Calculated properties

compound; space group; case; expt.; theory; remark; enthalpy of formation [eV atom⁻¹]
Nb2Se; P4/nmm; -; -; r2SCAN+D3(BJ); -; -0.6
Zr3Ga2; P4/mbm; -; -; DFT (PBEsol); -; -0.6
La2NiAl4Ge2; I4/mmm; -; -; DFT (r2SCAN); -; -0.7
scandium phosphide; P63/mmc; starting from the NiAs-type structure; ScP (Fm-3m): formation enthalpy = -343 kJ/mol (298 K, Knudsen effusion at 1767-2209 K); DFT (PBEsol); -; -1.4
InAlS2; Pnma; -; -; rev-vdW-DF2; -; -0.9
Mn2Fe2Ni3; R3m; -; -; PET-OMat-S (machine-learned potential); -; 0.0
Y2Cu3RhB4C2; C222; -; -; DFT (r2SCAN); -; -0.5
C3H6MoN2O6; P21/m; -; -; r2SCAN+rVV10; -; -0.6
Hf4ZrS10; P-3m1; -; -; hybrid DFT (HSE06); doubtful: it includes the strain energy of another functional's geometry; -1.7
Zn4SeSTe2; Aem2; -; -; DFT (PBEsol); -; -0.5
BaLaAlO4; I4mm; -; -; DFT (r2SCAN); -; -3.4
Mg3Ga3Si2SbO14; P321; -; -; TM; doubtful: it includes the strain energy of another functional's geometry; -2.3
TiNi5; F-43m; -; -; SevenNet-l3i5 (machine-learned potential); -; -0.3
CoCu5; P2/m; -; -; DFT (r2SCAN); -; 0.1
KHgN3O6; R3; -; -; BEEF-vdW; -; -0.5
ScRhIn5; P4/mmm; -; -; hybrid DFT (HSE06); doubtful: it includes the strain energy of another functional's geometry; -0.5
Sr2NiF6; P-3m1; -; -; rSCAN; doubtful: it includes the strain energy of another functional's geometry; -3.6
Sc3Au2In; P4/mmm; -; -; DFT-LDA; -; -0.8
PbSnSeTe; Amm2; -; -; SCAN; doubtful: it includes the strain energy of another functional's geometry; -0.4
Rh2AgCu3; P4/mmm; -; -; DFT (r2SCAN); -; 0.1
Ce2Li2O2TeS; Imma; -; -; DFT (r2SCAN); -; -2.5
C12H10CuN12; P-1; -; -; DFT-LDA; doubtful: it includes the strain energy of another functional's geometry; -0.1
Hg5ZnS2Te4; P3m1; -; -; PET-OMat-S (machine-learned potential); -; -0.2
Ni3Sn; I4/mmm; -; Ni3Sn (LT, P63/mmc): formation enthalpy = -93.8 kJ/mol (298 K); rVV10; doubtful: it includes the strain energy of another functional's geometry; -0.1
CsLaSTe; R3m; -; -; DFT (r2SCAN); -; -2.0
PbSn2Se3; P21/m; -; -; DFT (PBEsol); -; -0.4
Cu2HgPbS2Te2; Fmm2; -; -; DFT (r2SCAN); -; -0.2
cobalt disilicide; C2/m; -; CoSi2 (Fm-3m): formation enthalpy = -102.9 kJ/mol; DFT (PBEsol); -; -0.5
Ti4S5Te3; P3m1; -; -; r2SCAN+D3(BJ); -; -1.3
TiRh5Ni2; I4/mmm; -; -; PET-OMat-S (machine-learned potential); -; -0.3
ZrMo2SnSe8; P2/m; -; -; DFT-LDA; doubtful: it includes the strain energy of another functional's geometry; -0.5
TaMoSi3C5; P3m1; -; -; r2SCAN+rVV10; doubtful: it includes the strain energy of another functional's geometry; 0.0